HfAs$_2$ in P4/nmm, no. 129 / r2SCAN / V/N 18.9 Å3/atom
Sc4P2Se in R-3m / r2SCAN / V/N 20.8 Å3/atom
Ti3O(PO4)3 in P21/m / r²SCAN+U / V/N 13.1 Å3/atom
SrCu$_2$Ga$_3$ in Cmcm, no. 63 / r2SCAN / V/N 17.9 Å3/atom
Zn$_3$Al$_2$Cr$_{12}$Se$_{24}$ in I-4m2, no. 119 / r2SCAN / V/N 21.3 Å3/atom
YZr$_4$Ir$_5$ in P4/mmm, no. 123 / r2SCAN / V/N 18.4 Å3/atom
HfTiMnCo in P4mm, no. 99 / r2SCAN / V/N 14.3 Å3/atom
Sr2Au3In6 in P-62m / r2SCAN / V/N 26.0 Å3/atom
KCdCoCl5 in C2/c / r²SCAN+U+rVV10 / V/N 26.4 Å3/atom
V$_2$Pd$_8$Al in C2/m, no. 12 / r2SCAN / V/N 14.6 Å3/atom
BiAlO$_3$ in I4/mcm, no. 140 / r2SCAN / V/N 10.7 Å3/atom
ScIn2I5 in Cm / r²SCAN+rVV10 / V/N 41.2 Å3/atom
La$_{21}$Mn$_8$C$_{12}$Sb$_7$ in Fm-3m, no. 225 / r2SCAN / V/N 23.9 Å3/atom [experiment: volume 23.32 Å³/atom (295 K, diffraction)]
CrCo2Pt in P4/mmm / r2SCAN / V/N 12.6 Å3/atom
FrHS3 in P21 / r²SCAN+rVV10 / V/N 27.9 Å3/atom
CaIr$_2$Zn$_5$ in Immm, no. 71 / r2SCAN / V/N 18.0 Å3/atom
Pa$_2$Pu$_3$ZrN$_6$ in C2/m, no. 12 / r2SCAN / V/N 14.8 Å3/atom
Nb$_{12}$In$_3$Sb in Pmmm, no. 47 / r2SCAN / V/N 18.6 Å3/atom
Rh(SH)S in R3m / r²SCAN+rVV10 / V/N 16.1 Å3/atom
La2Pt2Zn in P4/mbm / r2SCAN / V/N 23.8 Å3/atom
BaLaSe$_2$F in P4/nmm, no. 129 / r²SCAN+rVV10 / V/N 28.1 Å3/atom
Hf2AgN in Cmcm / r2SCAN / V/N 15.7 Å3/atom
Ga$_4$GeS$_4$ in Pa-3, no. 205 / r2SCAN / V/N 21.2 Å3/atom
SmPS4 in I41/acd / r2SCAN / V/N 23.7 Å3/atom [experiment: volume 23.26 Å³/atom (diffraction)]